monoclinic cesium tetraazidopalladate(II) (P21/c, No. 14) / r²SCAN / average volume per atom: 18.6 A^3/atom
SrCo3Si7 (R-3c) / r²SCAN / average volume per atom: 13.7 A^3/atom
Ag2HgF5 (C2/c) / r²SCAN / average volume per atom: 15.1 A^3/atom
tetragonal In1 Pd12 Sb3 (P4/mmm, No. 123) / r²SCAN / average volume per atom: 16.2 A^3/atom
monoclinic Pd2 Zn1 (P2/m, No. 10) / r²SCAN / average volume per atom: 14.3 A^3/atom
monoclinic Ac1 Cs2 O12 Pu3 (C2/m, No. 12) / r²SCAN / average volume per atom: 17.7 A^3/atom
Sr3WN4 (C2/c) / r²SCAN / average volume per atom: 18.9 A^3/atom
orthorhombic Ca2 Co2 Ge1 N1 (Immm, No. 71) / r²SCAN / average volume per atom: 17.2 A^3/atom
hexagonal Sc11 Y1 (P6/mmm, No. 191) / r²SCAN / average volume per atom: 25.9 A^3/atom
cubic In3 S4 (Fd-3m, No. 227) / r²SCAN / average volume per atom: 24.1 A^3/atom [measured: volume 22.02 Å³/atom (diffraction)]
monoclinic Cu1 O8 Ta2 Zn2 (C2/c, No. 15) / r²SCAN / average volume per atom: 11.2 A^3/atom
monoclinic Cu1 Mg1 O7 V2 (P2/c, No. 13) / r²SCAN+U / average volume per atom: 12.4 A^3/atom
triclinic Au1 Br6 Cs1 (P-1, No. 2) / r²SCAN+rVV10 / average volume per atom: 33.8 A^3/atom
tetragonal Ag2 Au6 Zn1 (P42/mnm, No. 136) / r²SCAN / average volume per atom: 17.1 A^3/atom
monoclinic Co3 Fe4 (C2/m, No. 12) / r²SCAN / average volume per atom: 11.4 A^3/atom
tetragonal Al5 Pd1 Ti1 (P4/mmm, No. 123) / r²SCAN / average volume per atom: 16.3 A^3/atom
monoclinic Pt1 Rh1 Ru4 (C2/m, No. 12) / r²SCAN / average volume per atom: 13.8 A^3/atom
monoclinic C2H8CdCl3N (P21/c, No. 14) / r²SCAN+rVV10 / average volume per atom: 12.2 A^3/atom
CaY2Te3 (P-3m1) / r²SCAN+rVV10 / average volume per atom: 29.8 A^3/atom
triclinic Ag2 F3 O1 (P-1, No. 2) / r²SCAN+rVV10 / average volume per atom: 13.7 A^3/atom
D023 MgAg3 / r²SCAN / average volume per atom: 17.4 A^3/atom [measured: MgAg3 (Pm-3m): volume 17.34 Å³/atom (diffraction)]
tetragonal Cu1 Ga8 Zn2 (P4/mmm, No. 123) / r²SCAN / average volume per atom: 16.7 A^3/atom
orthorhombic Au1 La1 Si1 (Immm, No. 71) / r²SCAN / average volume per atom: 23.3 A^3/atom
CaMnOSe (Cmc21) / r²SCAN / average volume per atom: 19.5 A^3/atom